Calculated properties

Calculations on Sn2O3 (space group P2_1/c) with rVV10 yield a calculated band gap of 1.2 eV. With optPBE-vdW, we obtain for W2SnSe3S2Te (space group Cm) (remark: doubtful: the gap is so narrow that the bands may be crossed or inverted) a calculated band gap of 0.1 eV. Calculations on Sn3Ge4C (space group P3m1) (at 6 gigapascals) with r2SCAN yield a lattice constant a of 3.940 Å, a lattice constant c of 13.24 Å, a density of 6.146 g/cm³, a mean distance to the nearest neighbour of 2.335 Å, a shortest distance from C to its first shell of neighbours of 1.986 Å and a longest distance from C to its first shell of neighbours of 1.986 Å. With rVV10, we obtain for Ti3S3Se2Te (space group R3) (at 1 GPa) a volume of 22 Å³ per atom. With r2SCAN, we obtain for Ti3Mo5 (space group Amm2) a density of 8.192 g/cm³, a mean distance to the nearest neighbour of 2.705 Å, a lattice constant a of 3.150 Å, a lattice constant b of 12.62 Å, a lattice constant c of 6.356 Å and a mean distance from the Ti site to its 14 nearest neighbours of 2.935 Å. With r2SCAN+D3(BJ), we obtain for Nb2CSe2 (space group C2/m) a density of states within about 0.4 eV of the Fermi level of 0.233 states/eV per atom. Calculations on Pt2CdGa (space group P4/mmm) with PBEsol yield an elastic constant C33 of 224.8 GPa, an elastic constant C44 of 53.53 GPa, a Poisson's ratio (Hill average) of 0.382, a longitudinal speed of sound in a polycrystal of 3.979 km/s, a transverse speed of sound in a polycrystal of 1.739 km/s and an elastic Debye temperature of 233.8 K. With TPSS, we obtain for Fr2MoOI5 (space group I4mm) (remark: not the ground state) a largest spin moment on one atom of 0.825 μB. With MACE-MPA-0 (machine-learned potential), we obtain for Zr4CuSnC2 (space group P-6m2) a lowest optical phonon at the zone centre (negative if imaginary) of 52.63 cm⁻¹. With r2SCAN, we obtain for MoSi2-type Ti2Pd (space group I4/mmm) (+1.5% biaxial strain in the (110) plane, other dimensions held) a density of states within about 0.2 eV of the Fermi level of 0.613 states/eV per atom, a mean Fermi velocity of 4.283 10⁵ m/s, an energy relative to the unstrained cell of 7.307 meV/atom and a mean in-plane stress, positive in tension of 4.690 GPa. With PBEsol, we obtain for MgPSe (space group Pmn2_1) (remark: without LO-TO splitting) a top optical phonon of 414 cm⁻¹. With PET-OMat-S (machine-learned potential), we obtain for CaCu2 (space group Imma) (in the CaAu2 lattice) (remark: without LO-TO splitting) a top optical phonon of 171 cm⁻¹. With GFN1-xTB (tight binding), we obtain for Ga2Al3P4As (space group Imm2) (remark: without LO-TO splitting) a top optical phonon of 411 cm⁻¹. Calculations on TiTe3 (space group P4/mmm) with HSE06 yield a lowest optical phonon at the zone centre (negative if imaginary) of 60.77 cm⁻¹. With PET-OMAD-S (machine-learned potential), we obtain for ordered LiMg0.5Zn0.5 (space group Fm-3m) a lowest optical phonon at the zone centre (negative if imaginary) of 136.3 cm⁻¹. Calculations on MgZn2O3 (space group I-4m2) with M06-SX yield a calculated smallest direct gap of 3.456 eV. When MgZn2O3 (alloy, P63mc) is measured, the band gap is 3.99 eV (film, optical transmission).